## trigonal In3Al3N2As4 (space group P3m1)
revPBE+D3(BJ) results
formation energy from the elements: -0.1 eV per atom

## fcc gold
LDA results
DOS near EF (about ±0.2 eV): 0.282 states/eV per atom
⟨vF⟩: 13.42 10⁵ m/s

## orthorhombic AuO2 (gold dioxide) (space group Cmcm), uniaxial [100] strain of -1.6%
PBE+D3(BJ) results
mean atomic volume: 14 Å3/atom

## β-tellurium trioxide
GW (G0W0@PBE) results
calculated minimum direct band gap: 2.816 eV

## orthorhombic NbW3Se8 (space group Pmm2)
GFN1-xTB (tight binding) results
mean atomic volume: 18 Å3/atom

## CuRu3Al2 (space group P-3m1)
PET-OMat-S (machine-learned potential) results
remark: without LO-TO splitting
highest optical phonon frequency at Γ: 334 cm⁻¹

## MgGeSn4O6 (space group P4mm), at 1.5 GPa
rev-vdW-DF2 results
mean atomic volume: 16 Å3/atom

## CsInCl4 (space group P42/nmc), -0.75% biaxial strain in the (001) plane
GGA-PBEsol results
mean atomic volume: 37 Å3/atom

## tetragonal TiNbO4 (space group P-4m2)
PW91 results
magnetization M: 0.1 μB per atom

## orthorhombic ordered InP0.4As0.6 (space group Imm2), (010) plane strained biaxially by -1%
PET-MAD-S 1.6 (machine-learned potential) results
mean atomic volume: 27 Å3/atom

## CrZr4NbN6 (space group P-3m1), on the lattice of CrTi4NbN6
LAK results
magnetization M: 0.2 μB per atom

## damiaoite (PtIn2)
GGA-PBEsol results
DOS near EF (about ±0.2 eV): 0.376 states/eV per atom
⟨vF⟩: 11.51 10⁵ m/s
shear modulus (VRH average): 30.66 GPa
Young's modulus E in the Hill approximation: 84.14 GPa
elastic stiffness constant C11: 147.0 GPa
elastic stiffness constant C12: 91.19 GPa

## rhombohedral LaAgO2 (space group R-3m)
PBE+SOC results
mean atomic volume: 20 Å3/atom

## hexagonal MnFeP (space group P-62m)
PET-OMat-S (machine-learned potential) results
shear modulus (VRH average): 100.1 GPa
Young's modulus E in the Hill approximation: 253.5 GPa
elastic stiffness constant C11: 298.9 GPa
elastic stiffness constant C12: 91.54 GPa
elastic stiffness constant C13: 137.4 GPa
elastic stiffness constant C33: 299.6 GPa

## Cd2SnGeO6 (space group R3)
SevenNet-0 (machine-learned potential) results
elastic stiffness constant C44: 25.49 GPa
Poisson's ratio (Hill): 0.365
longitudinal wave speed cL in a polycrystal: 5.322 km s⁻¹
transverse wave speed cT in a polycrystalline solid: 2.457 km s⁻¹
Debye characteristic temperature from elastic data: 353.1 K

## orthorhombic SbSBr (antimony sulfobromide) (space group Pnma)
PBE+D3(BJ) results
mean atomic volume: 26 Å3/atom
measured: volume = 26.01 Å³/atom (diffraction)